DFT results

A-Gd₂O₃, +1.5% biaxial strain in the (10-10) plane, other dimensions held by DFT (r2SCAN) => largest on-site spin moment 6.753 Bohr magnetons, E_strain 5.387 meV atom⁻¹, mean in-plane stress σ_∥ (positive = tensile) 4.399 GPa
Mn2FePtPd2 in P4mm, on the lattice of Mn2FePtNi2 by WC => magnetic moment 1.8 μ_B/atom
NiW₃ in Fm3̄m, no. 225 by HSE03 => theoretical bandgap energy 0.0 eV
WO₃ in Pbcn, no. 60, -2% biaxial strain in the (001) plane by hybrid DFT (HSE06) => V/N 14 Å^3/atom [experiment: unstrained WO3 (P21/c): volume = 13.24 Å³/atom (diffraction)]
Nb2C3 in Cmcm by PET-MAD-S 1.6 (machine-learned potential) (remark: without LO-TO splitting) => ω_max(Γ) 1316 1/cm
Pd₅Al in Pmmn, no. 59 by DFT (PBEsol) => E_form -0.4 eV/atom
TaTiCo₂ in P2₁/m, no. 11 by DFT (r2SCAN) => density 10.61 g/cm^3, average nearest-neighbor distance ⟨d_NN⟩ 2.511 angstrom, unit-cell parameter a 4.984 angstrom, b 4.017 angstrom, unit-cell parameter c 5.777 angstrom, lattice parameter β (conventional cell) 110.2 deg
C₄H₄AlI₃N₂ in P1̄, no. 2 by rVV10 => lowest ω_opt(Γ) (< 0 if imaginary) 21.13 1/cm